Simulation summary

Compound, Symmetry, System, lab value, Method, Remark, Result
Sr2CdGe2OS6, P-421m, -, -, r2SCAN meta-GGA, -, cohesive energy 4.15 eV per atom
type-I clathrate Ba4Cu3Ge20, -, -, volume 22.53 Å³/atom (diffraction), PBE+D3, -, volume 22.5 Å³ per atom
MnI2, P-3m1, on the r2SCAN+U+rVV10 structure, "ordered moment 4.6 μB (CdI2 type, for Mn, helimagnetic phase)", PBEsol with its own U and V, -, spin moment of Mn 4.66 μB
BaMnO3 (barium manganite), P63mc, -, "highest zone-centre phonon 663 cm⁻¹ (polycrystal, 300 K, infrared reflectivity)", DFT (PBE), without LO-TO splitting, top optical phonon 645 cm⁻¹
X2 phase yttrium orthosilicate, -, structure relaxed at the r²SCAN level, "electronic permittivity 3.16 (greatest principal value, infrared generalized ellipsometry)", HSE06 hybrid DFT, on the structure from r²SCAN, electronic permittivity 3.16
HfB2O5, P21/c, -, "a = 4.384, b = 6.905, c = 8.973 Å (X-ray diffraction, on the paper's own axes)", vdW-DF3-opt2, -, lattice constant a 4.387 Å; lattice constant b 6.920 Å; lattice constant c 8.984 Å; cell angle β 90.76 degrees
Ruddlesden-Popper Ba3Zr2S7, P42/mnm, -, -, r2SCAN+D3, -, energy of formation -2.22 eV per atom
OsGe2 (osmium digermanide), C2/m, -, -, DFT (PBE), -, volume 16.1 Å³ per atom
Tl2Hg3Te4, C2/c, structure from r2SCAN with the rVV10 vdW correction, optical gap 0.9 eV (at an unstated temperature), G0W0@HSE06, -, theoretical least direct gap 1.52 eV
SnGeS3, P21/c, -, -, rev-vdW-DF2, -, energy of formation -0.43 eV per atom
marcasite-type osmium diphosphide, -, -, "formation enthalpy -31.5 kcal/mol, or -0.455 eV/atom (298 K)", RPBE, -, energy of formation -0.48 eV per atom
triclinic thallium antimony sulfide, -, structure from r2SCAN with the rVV10 vdW correction, "electronic permittivity 10.732 (300 K, refractive index dispersion)", r2SCAN+rVV10 with independent particles and HSE06's gap, -, electronic permittivity 9.35
CaZn2P2, P-3m1, -, volume 19.31 Å³/atom (diffraction), r2SCAN+D3, -, volume 18.6 Å³ per atom
CaTa2O6 (calcium metatantalate), Pnma, -, -, RPBE, -, energy of formation -2.85 eV per atom
tetragonal bismuth oxybromide, -, -, "band gap 2.8 eV (matlockite (PbFCl type), approximate)", PBE0, -, theoretical band gap 3.96 eV
Nb5Si3 (pentaniobium trisilicide), I4/mcm, -, "a = 6.57 Å (α, tetragonal)", PBE0, -, lattice constant a 6.548 Å; lattice constant c 11.866 Å
B1 gadolinium arsenide, -, -, volume 25.08 Å³/atom (diffraction), rVV10, -, volume 26.0 Å³ per atom
IrSi3 (iridium trisilicide), P63mc, -, "a = 4.35, c = 6.63 Å (hexagonal)", LAK, -, lattice constant a 4.725 Å; lattice constant c 6.466 Å
Heusler Co2MnSn, -, -, "formation enthalpy -62.41 kJ/mol (powder, 298 K, high-temperature direct synthesis calorimetry)", r2SCANh, -, energy of formation -0.09 eV per atom
B6O (boron suboxide), R-3m, -, "a = 5.385, c = 12.32 Å (rhombohedral, alpha-boron related, hexagonal setting, powder X-ray diffraction)", DFT (PBE), -, lattice constant a 5.391 Å; lattice constant c 12.316 Å
Fe3Al2Si3O12, Ia-3d, -, a = 11.526 Å (almandine), r2SCAN+rVV10, -, lattice constant a 11.484 Å
paraguanajuatite (bismuth selenide), -, -, volume 28.38 Å³/atom (diffraction), BLYP, it relaxed far from the starting structure, volume 48.4 Å³ per atom
MnIrSn, F-43m, -, volume 19.69 Å³/atom (diffraction), HSE06+D3, -, volume 18.9 Å³ per atom
BiCu3O2(SeO3)2Cl, Pmmn, -, -, HSE06+D3, -, spin moment of Cu 0.75 μB